1. forsterite (magnesium orthosilicate), Si-on-Mg antisite (SiMg), site 4c at 0.22 0.25 0.49, in the growth that favours it most: r2SCAN with HSE06 band edges (remark: further charges may be stable) defect formation energy of the +1 charge state for EF at the valence band edge -0.24 eV
2. Ti4NiIr (P4/mmm, no. 123), 193Ir Mössbauer spectrum: r²SCAN ΔEQ(Ir) -1.24 mm/s, principal EFG component Vzz at the Ir site -8.03 ×10²¹ V/m², asymmetry parameter of the electric field gradient at Ir 0.00
3. SiO2 with a HfW metal gate: r²SCAN (remark: a learned potential made the glass) W_sep (unrelaxed) 2.758 J m⁻²
4. Bi2MgSe4 (R-3m), holes: r2SCAN + SOC (remark: The undoped crystal's own electrons and holes change the coefficient by 10 μV/K or more up to 10¹⁸ per cm³ at 600 K and up to 10¹⁹ at 900 K, and the second set's often at heavier doping and lower temperature too. Those values, of which some even have their sign reversed, hang on the gap, and on giving electrons and holes the same relaxation time. r2SCAN usually makes a gap too narrow. HSE06 gives these bands a gap of 0.51 eV) absolute Seebeck coefficient S(T = 600 K) at doping level N = 1e+21 cm⁻³ 89 uV/K
5. zinc sulfide (ZnS) (P3m1, no. 156), electrons as charge carriers: r2SCAN + SOC absolute Seebeck coefficient S(T = 300 K) at doping level N = 1e+18 cm⁻³ -288 uV/K, absolute Seebeck coefficient S(T = 300 K) at doping level N = 1e+19 cm⁻³ -116 uV/K, absolute Seebeck coefficient S(T = 300 K) at doping level N = 1e+20 cm⁻³ -31 uV/K
6. Ti2Ru3As2 (R3m), S on As's site, site 3a at 0 0 0.74: HSE06 (+/-) transition level above the valence band 0.72 eV, (+/-) transition level below the conduction band 0.17 eV
7. NbMoRhPt (Pmmm, no. 47): r²SCAN magnitude of CQ(Mo) 0.888 MHz, highest Mo NQR frequency 0.253 MHz, asymmetry parameter of the electric field gradient at Rh 0.74, principal EFG component Vzz at the Pt site -3.72 ×10²¹ V/m², asymmetry parameter of the electric field gradient at Pt 0.83
8. Ca12P6N (R-3): r2SCAN+rVV10 asymmetry parameter of the electric field gradient at P 0.35
9. amorphous Sb18Te76Se6: r²SCAN static dielectric constant 37.808
10. orthorhombic disilicon dinitride oxide, V_N-mediated C_N diffusion, charge state 0: HSE06 (remark: Of the many placings with an O atom on a site of N, only 15 close ones were among the starts; Another path has a saddle only 0.10 eV above this one's top, with an r2SCAN gap of just 0.7 eV; Another path has a saddle only 0.19 eV above this one's top, with an r2SCAN gap of just 0.2 eV) barrier to migration in the [0 0 1] direction 5.78 eV
11. Sc5Ru4Au (P4/mmm, no. 123): r²SCAN principal EFG component Vzz at the Au site -21.0 ×10²¹ V/m², asymmetry parameter of the electric field gradient at Au 0.00, magnitude of CQ(Au) 278 MHz, highest Au NQR frequency 139 MHz
12. SrIrGa2 (Cmcm, no. 63), 193Ir Mössbauer spectrum: r²SCAN ΔEQ(Ir) 2.63 mm/s, principal EFG component Vzz at the Ir site 17.1 ×10²¹ V/m², asymmetry parameter of the electric field gradient at Ir 0.01
13. orthorhombic dicalcium germanide, p-type transport: HSE06 + SOC absolute Seebeck coefficient S(T = 300 K) at doping level N = 1e+21 cm⁻³ 18 uV/K
14. Al0.125Ga0.875As0.5Sb0.5/In0.625Al0.0625Ga0.3125As on InP(001): HSE06 + SOC conduction band step from Al0.125Ga0.875As0.5Sb0.5 to In0.625Al0.0625Ga0.3125As -0.522 eV, calculated bandgap of Al0.125Ga0.875As0.5Sb0.5 0.843 eV
15. YCoP (I41md): r2SCAN + SOC MCA constant -0.55 MJ/m³, E_MAE -0.17 meV per magnetic atom
16. Ce2CdO2Se2 (P4_2/nmc, no. 137): r²SCAN principal EFG component Vzz at the Cd site -3.96 ×10²¹ V/m², asymmetry parameter of the electric field gradient at Cd 0.01, principal EFG component Vzz at the O site -0.57 ×10²¹ V/m², asymmetry parameter of the electric field gradient at O 0.92, magnitude of CQ(O) 0.352 MHz, highest O NQR frequency 0.094 MHz
17. MnNi2Pd9 (P4/mmm, no. 123): r2SCAN + SOC MCA constant -0.47 MJ/m³, E_MAE -0.17 meV per magnetic atom
18. Mn2RuIr (P4/mmm, no. 123): r²SCAN magnitude of CQ(Ru) 27.5 MHz, highest Ru NQR frequency 8.25 MHz, principal EFG component Vzz at the Ir site 8.37 ×10²¹ V/m², asymmetry parameter of the electric field gradient at Ir 0.00, magnitude of CQ(Ir) 165 MHz, highest Ir NQR frequency 82.5 MHz
19. Zr6FeZn2 (P-62m): r2SCAN + SOC m_orb(Fe) for M ∥ c 0.031 μ_B, Fe orbital moment for magnetization along the a axis 0.027 μ_B
20. La4AuGa3 (Pmm2, no. 25): r²SCAN principal EFG component Vzz at the Au site 19.9 ×10²¹ V/m², asymmetry parameter of the electric field gradient at Au 0.46, magnitude of CQ(Au) 264 MHz, highest Au NQR frequency 136 MHz
21. Y4Si2O7S3 (I4_1/amd, no. 141), electrons as charge carriers: r2SCAN + SOC maximum power factor divided by relaxation time at 900 K 11 ×10¹⁰ W/(m K² s)
22. Tb3CuSnS7 (P6_3, no. 173): r²SCAN (remark: signs depend on the cell's orientation) d31 (SHG) -2.75 pm/V
23. La5Au2Bi (I4/mcm): r²SCAN principal EFG component Vzz at the Au site -6.51 ×10²¹ V/m², asymmetry parameter of the electric field gradient at Au 0.98, magnitude of CQ(Au) 86.1 MHz, highest Au NQR frequency 49.4 MHz
24. cobalt diphosphide (CoP2) (P2_1/c, no. 14), on the r2SCAN structure: G0W0 and the Wannier-Mott model, for the lowest exciton, which may be dark or indirect (remark: with the binding by the Wannier–Mott model) calculated Eg^opt 0.79 eV [measured: band gap 0.34 eV (powder, temperature dependence of resistivity)]
25. Na3Gd(CO3)3 (Ama2, no. 40), at 300 K: r²SCAN percentage of the inverse lifetime of heat-carrying phonons due to four-phonon collisions 11, percentage of lattice thermal conductivity from wave-like tunnelling 35
26. SrZrRuO6 (P-31c, no. 163): HSE06 calculated bandgap 1.1 eV
27. pyrochlore Hg2Ru2O7: r²SCAN min. magnon speed 25 km/s
28. film of NbP(001) on AlF3(10-14): r2SCAN+rVV10 with HSE06 band edges (remark: this method failed a lab check: a barrier's change between two metals on one substrate) Schottky barrier Φn 1.57 eV, Schottky barrier Φp 9.18 eV
29. half-doped LSMO (SrLaMn2O6) (I-42m, no. 121): r²SCAN Curie temperature (Tc) 292 K, molecular-field ordering temperature 339 K, Curie–Weiss temperature 339 K, magnon band width 72 meV, magnon stiffness constant D 326 meV Å², magnetic exchange stiffness (Aex) 7.9 pJ/m [measured: La0.5Sr0.5MnO3 (alloy): Curie temperature 310 K (ceramic, approximate, oxygen content near 3)]
30. CuNbO3 (P2_1/c, no. 14), Mg-for-Cu substitution (MgCu): r2SCAN with HSE06 band edges (remark: further charges may be stable) (+/0) donor level above the valence band 1.81 eV
31. rhombohedral Sb2Se3 (R-3m): HSE06 + SOC Seebeck coefficient S of the undoped material at 900 K 1 uV/K
32. Mg6PtAu12 (R-3, no. 148): r²SCAN principal EFG component Vzz at the Pt site -15.9 ×10²¹ V/m², asymmetry parameter of the electric field gradient at Pt 0.00